First-principles data

## C3MoNTi3 [R3m]
GFN1-xTB (tight binding) results
mean atomic volume: 9.9 Å^3/atom

## cyclohexasulfur (sulfur), at 2 GPa
rev-vdW-DF2 results
mean atomic volume: 20.4 Å^3/atom
observed: S (R-3) at ambient pressure: volume 24.10 Å³/atom (diffraction)

## Ni8As2P [C2/m], -0.8% biaxial strain in the (001) plane
MACE-MPA-0 (machine-learned potential) results
mean atomic volume: 11.6 Å^3/atom

## Co2Mg3Y2 [C2/m], +4.5% biaxial strain in the (010) plane
DFT-r2SCAN results
mean atomic volume: 21.2 Å^3/atom

## CuGe2Mn5 [Amm2], -1% uniaxial strain along [010]
MACE-MPA-0 (machine-learned potential) results
mean atomic volume: 12.4 Å^3/atom

## C3H5N9 [P-1], +2% biaxial strain in the (001) plane
r²SCAN+D3(BJ) results
mean atomic volume: 9.8 Å^3/atom
observed: unstrained C3H5N9 (P-1): volume 9.92 Å³/atom (150 K, diffraction)

## Pd2PtC2 [C2]
DFT-r2SCAN results
mean atomic volume: 12.5 Å^3/atom

## CHN5O3 [Cc], -1.6% uniaxial strain along [001]
r²SCAN+D3(BJ) results
mean atomic volume: 10.9 Å^3/atom
observed: unstrained CHN5O3 (Cc): volume 11.22 Å³/atom (173 K, diffraction)

## AlInPt2Ta2 [P-4m2]
MS1 results
mean atomic volume: 18.9 Å^3/atom

## C10H8BrN3O2 [P21/m], -2% biaxial strain in the (001) plane
PET-OMAD-S+D3(BJ) (machine-learned potential) results
mean atomic volume: 10.0 Å^3/atom
observed: unstrained C10H8BrN3O2 (P21/m): volume 11.25 Å³/atom (295 K, diffraction)

## Cs2F4O2Te [I4/mmm], at 4 GPa
SevenNet-0 (machine-learned potential) results
mean atomic volume: 19.1 Å^3/atom

## Pb5SrTe6 [C2/m], +3% biaxial strain in the (001) plane
DFT-HSE06 results
mean atomic volume: 36.1 Å^3/atom